With HSE, we obtain for BaCuScSe3 [Cmcm, no. 63] a calculated least direct gap of 1.74 eV and a calculated band gap with spin-orbit coupling of 1.34 eV.
Calculations on As3Mg2PSi2 [C2, no. 5] with HSE yield a calculated least direct gap of 1.81 eV.
With HSE, we obtain for CN4Zr2 [P-3m1, no. 164] a calculated least direct gap of 3.40 eV and a calculated band gap with spin-orbit coupling of 3.04 eV.
With HSE, we obtain for wolframite-type NiO4W a calculated least direct gap of 4.03 eV and a calculated band gap with spin-orbit coupling of 3.90 eV. As measured, NiO4W (P2/c) has an optical gap of 3.0 eV (from a Tauc plot that assumes an indirect gap, at room temperature, by optical absorption, on a platelet of compacted powder). As measured, NiO4W (P2/c) has a smallest direct gap of 3.0 eV (nanostructure, UV-Vis-NIR absorbance).
With HSE, we obtain for wurtzite-derived BeN2Si a calculated least direct gap of 6.68 eV.
Calculations on TlGe3SbTe5 [Cm] with HSE yield a calculated least direct gap of 0.44 eV and a calculated band gap with spin-orbit coupling of 0.13 eV.
Calculations on CdLiO4V [Cmcm, no. 63] with HSE yield a calculated least direct gap of 4.46 eV.
With HSE06+D3, we obtain for Ag2CdGeTe4 [I-4, no. 82] a calculated least direct gap of 0.96 eV, a calculated band gap with spin-orbit coupling of 0.72 eV, a density of 6.17 g/cm³ and an energy above competing phases of 27 meV/atom.
With HSE, we obtain for O4SiV2 [Pnma, no. 62] a calculated least direct gap of 3.13 eV.
With HSE, we obtain for SiTe [Cmc21] a calculated least direct gap of 1.08 eV and a calculated band gap with spin-orbit coupling of 0.92 eV. As measured, SiTe (amorphous) has an optical gap of 1.24 eV (mobility edge to mobility edge transition, pump-probe reflectivity).
With HSE, we obtain for Cu2MgSnSe4 [I-4] a calculated least direct gap of 1.00 eV and a calculated band gap with spin-orbit coupling of 0.91 eV.
With HSE, we obtain for Ga2GeN4Zn [P1, no. 1] a calculated least direct gap of 2.92 eV, a calculated band gap with spin-orbit coupling of 2.92 eV, a density of 6.08 g/cm³ and an energy above competing phases of 19 meV/atom. When Ga2GeN4Zn (alloy, P63mc) is measured, the band gap is 3.02 eV.